Calculated properties

ZnSe, ε_biax = -3% in the (001) plane by MACE-MPA-0 (machine-learned potential) => volume 23 Å³/atom; vs lab value: unstrained ZnSe (F-43m): volume = 22.76 Å³/atom (diffraction)
monoclinic Zr2VN3 in C2/m, ε_biax = +2% in the (001) plane by MACE-MPA-0 (machine-learned potential) => volume 12 Å³/atom
orthorhombic CrZn2Te3 in Imm2, under 6 GPa pressure by SevenNet-0 (machine-learned potential) => volume 27 Å³/atom
tetragonal LuYAl2O6 in P4/mmm by PBEsol => volume 10 Å³/atom
monoclinic TaWVP3 in Cm by PBEsol => volume 14 Å³/atom
trigonal W2Se3Te in P-3m1 by rev-vdW-DF2 => volume 22 Å³/atom
orthorhombic In2AlP2Sb in Imm2, ε_biax = -0.75% in the (100) plane by PET-OMAD-S (machine-learned potential) => volume 26 Å³/atom
HfSi3O8 in P2/m by LDA => volume 9 Å³/atom
tetragonal CoNi4Al5 in P4/mmm, uniaxial [100] strain of -1% by EAM (force field) => volume 11 Å³/atom
PbCdSe2 in P3m1 by rev-vdW-DF2 => volume 28 Å³/atom
hexagonal Zr3Fe4Sb2 in P-62m, under 6 GPa pressure by PET-OMAD-S (machine-learned potential) => volume 16 Å³/atom
ilmenite-type MnSnO3, ε_biax = -1.5% in the (0001) plane by PBE => volume 12 Å³/atom; vs lab value: unstrained MnSnO3 (R-3): volume = 12.02 Å³/atom (diffraction)
In2O in Pn-3m by r²SCAN => volume 21 Å³/atom
BiTaC2 in R3m by PBE+D3(BJ) => volume 19 Å³/atom
Ti2V2WMo in C2/m by SevenNet-0 (machine-learned potential) => volume 16 Å³/atom
rhombohedral Zn5S4Se in R3m by PET-MAD-S 1.6 (machine-learned potential) => volume 20 Å³/atom
monoclinic MnFe3 in C2/m, uniaxial [001] strain of +1.5% by PBE => volume 11 Å³/atom
rhombohedral In5Al2P2As5 in R3m by PBEsol => volume 26 Å³/atom
monoclinic Hf3TiN4 in P21/m, ε_biax = +2.4% in the (100) plane by PET-OMat-S (machine-learned potential) => volume 12 Å³/atom
D03 Fe3Si by PBE => volume 11 Å³/atom; vs lab value: volume = 11.34 Å³/atom (diffraction)
monoclinic HfSiO4 in C2 by PBE => volume 20 Å³/atom; vs lab value: HfSiO4 (I41/amd): volume = 10.73 Å³/atom (diffraction)
monoclinic Rh2CuAl5 in Pm by PBEsol => volume 14 Å³/atom
cubic Mg2LiGe in F-43m by PET-OMat-S (machine-learned potential) => volume 19 Å³/atom
orthorhombic Cu2FeSnS4 in Fmm2 by PET-OMat-S (machine-learned potential) => volume 20 Å³/atom; vs lab value: Cu2FeSnS4 (P-42m): volume = 19.84 Å³/atom (diffraction)